First-principles data

In the lab, NiAl (CsCl structure, Pm-3m) shows a band gap of 0 eV (metallic, no gap). HSE06 hybrid DFT predicts that NiAl intermetallic (space group P2₁3, #198) has a calculated band gap of 0.0 eV.
r2SCAN meta-GGA gives nickel lead oxide (Ni₂PbO₄) (space group Fd3̄m, #227) a net magnetic moment of 0.6 μB/atom.
DFT (PBEsol) gives Na2AgAsS4 (space group I-4) a formation energy of -0.5 eV/atom.
HSE06 hybrid DFT gives CdSbAs (space group R3m, #160) a volume of 25 Å³/atom.
HSE06 hybrid DFT gives hafnium tantalum nitride (HfTa₂N) (space group P4/nmm, #129) (remark: without LO-TO splitting) a highest zone-center phonon frequency of 579 cm-1.
WC predicts that GaAl3P2Sb2 (space group P-4m2) (+2% uniaxial strain along [001]) has a calculated band gap of 0.8 eV.
HSE06 hybrid DFT predicts that Si₅Sn (space group P3m1, #156) has a transverse speed of sound in a polycrystal of 4.228 km/s and an elastic Debye temperature of 495.0 K.
In experiments on unstrained CuAlO2 (rhombohedral delafossite, R-3m), the highest zone-centre phonon is 767.2 cm⁻¹ (Raman spectroscopy). MACE-MPA-0 (machine-learned potential) predicts that 2H-CuAlO₂ (space group P6₃/mmc, #194) (biaxially strained by -0.8% in the (101̄0) plane) (remark: without LO-TO splitting) has a highest zone-center phonon frequency of 778 cm-1.
PET-OMAD-S (machine-learned potential) gives cadmium mercury zinc sulfide (CdHgZn₂S₄) (space group P4̄2m, #111) a shear modulus (Hill average) of 24.04 GPa, a Young's modulus (Hill average) of 64.45 GPa, an elastic constant C11 of 84.88 GPa, an elastic constant C12 of 56.64 GPa, an elastic constant C13 of 58.57 GPa and an elastic constant C33 of 89.28 GPa.
HSE06 hybrid DFT gives CuGeF6 (space group P-1) (-1% biaxial strain in the (001) plane) a volume of 12 Å³/atom.
DFT (PBEsol) gives SrCaMg₄Zn₂Sn₂ (space group Amm2, #38) a lowest optical phonon at the zone centre (negative if imaginary) of 67.12 cm⁻¹.
HSE06 hybrid DFT gives perovskite Ti₃AlC a lowest optical phonon at the zone centre (negative if imaginary) of 217.7 cm⁻¹.
EAM (force field) predicts that Pt (space group P63/mmc) has an energy relative to the fcc structure of 7.80 meV/atom.
r2SCAN meta-GGA predicts that V₃Mo₅ intermetallic (space group P4/mmm, #123) ((001) biaxial strain, ε_∥ = -1.5%, ε_⊥ = 0) has a mean distance to the nearest neighbour of 2.636 Å, a shortest distance from V to its first shell of neighbours of 2.628 Å and a longest distance from V to its first shell of neighbours of 2.643 Å.
TPSS predicts that Nb3Pd (space group Pm-3n) has a formation energy of -0.1 eV/atom.
Experiment gives CsGaTe2 (C2/c) a volume of 38.40 Å³/atom (diffraction). r2SCAN meta-GGA gives CsGaTe2 (space group P-1) a volume of 42 Å³/atom.